First-principles data

Fe2PCl, sheet
functional: PBEsol
a-axis length: 3.427 Å
thickness excluding van der Waals radii: 3.197 Å

CuPt-ordered InGaP2 (R3m), (11-20) surface, 8.0 Å film
functional: LDA
ionisation energy: 5.5 eV

MoGeSi (I4mm), (110) surface, 4.6 Å film
functional: BLYP
DOS near EF (about ±0.2 eV): 0.722 states/eV per atom

hcp Cu (P63/mmc), (0001) surface, 8.3 Å film
functional: SCAN
remark: doubtful: it includes the strain energy of another functional's geometry
surface energy per unit area: 1.6 J/m²
measured: Cu (Fm-3m): mean surface energy 1.67 J/m² (near melting point)

Ga3P2As (Cm), (010) surface, 17.5 Å film
functional: PBE+D3(BJ)
conduction band minimum below the vacuum level: 4.1 eV

SrF2, (110) film, about 8 Å thick, with Ba for the outermost Sr
functional: HSE06@PBE
calculated min. direct gap: 7.296 eV

SiGe (P3m1), In substituting for Si (site 4 of 6), 1 in 18
functional: PBEsol
a-axis length: 3.922 Å
c lattice constant: 19.55 Å
mean distance between the dopant and its 4 nearest neighbours: 2.560 Å
relative change in volume per atom: 1.367 %

LaCsNF (#160)
functional: PET-MAD-S 1.6+D3(BJ) (machine-learned potential)
remark: without LO-TO splitting
highest optical phonon frequency at Γ: 388 cm^-1

AgCr2Te4 (#141), Li substitutional on Ag (Li_Ag), 1 in 4
functional: PBEsol
a-axis length: 7.963 Å
c lattice constant: 11.28 Å
mean distance between the dopant and its 4 nearest neighbours: 2.649 Å
relative change in volume per atom: -0.329 %

NbSiC2 (#156), Zr substitutional on Nb (Zr_Nb), 1 in 9
functional: PBEsol
a-axis length: 3.211 Å
c lattice constant: 5.485 Å
mean distance between the dopant and its 4 nearest neighbours: 2.162 Å
relative change in volume per atom: 0.801 %

VF4, O substituting for F (1-fold site) in a sheet, 6.25% O
functional: LDA
total spin magnetic moment of the cell: 3 Bohr magnetons
maximum spin magnetic moment on a single atom: 0.917 Bohr magnetons

B2 CoAl
functional: LDA
remark: doubtful: it includes the strain energy of another functional's geometry
alloy formation energy referenced to the Fm-3m phases of aluminum and cobalt: -691.3 meV per atom

PtNiCu6 (P4/mmm), Zn substituting for Ni, 1 in 4
functional: r2SCAN
remark: doubtful: it includes the strain energy of another functional's geometry
energy of substitution: -0.6 eV

Ti3ZrS4O4 (#8)
functional: r2SCAN
remark: doubtful: it includes the strain energy of another functional's geometry
formation enthalpy: -2.3 eV per atom

NiCoSi4 (#59)
functional: rSCAN
DOS near EF (about ±0.4 eV): 0.176 states/eV per atom

ZnMgO2 (#123)
functional: SevenNet-l3i5 (machine-learned potential)
atomic volume: 10 A^3/atom

Si2GeSn (R3m)
functional: PBEsol
a-axis length: 4.064 Å
c lattice constant: 20.10 Å

chalcopyrite CdGeAs2 (#122), (110) surface plane, 8.4 Å film
functional: LDA
calculated E_gap: 0.5 eV
measured: bulk CdGeAs2 (I-42d): band gap 0.53 eV (0 K)

Nb2AlC MAX phase (P63/mmc), (10-10) surface, 5.4 Å film
functional: PBE
E_vac − EF: 4.3 eV

TiHfO4 (#109)
functional: PBE
remark: doubtful: it includes the strain energy of another functional's geometry
formation enthalpy: -3.3 eV per atom
measured: TiHfO4 (orthorhombic alpha-PbO2 type, disordered, Pbcn): formation enthalpy -2034 kJ/mol (powder, 298 K, oxide-melt solution calorimetry with tabulated oxide enthalpies)

Si3GeO8 (Immm)
functional: LDA
energy of mixing ΔE_mix (reference states: SiO2 and GeO2, both in space group P42/mnm): 17.99 meV per atom

Al2AsSb (#156), (11-20) surface plane, 4.2 Å film
functional: PBEsol
ionisation energy: 5.3 eV

wurtzite MgTe (P63mc), (11-20) surface, 13.8 Å film
functional: r²SCAN+D4
remark: doubtful: it includes the strain energy of another functional's geometry
surface energy per unit area: 0.4 J/m²

Ag3Li3Cl5Br (#156), neutral Ag vacancy (V_Ag) (site 2 of 3), 36-atom cell
functional: PBE+D3
calculated largest gap near EF: 1.976 eV
calculated gap between the highest occupied and lowest unoccupied levels: 0.000 eV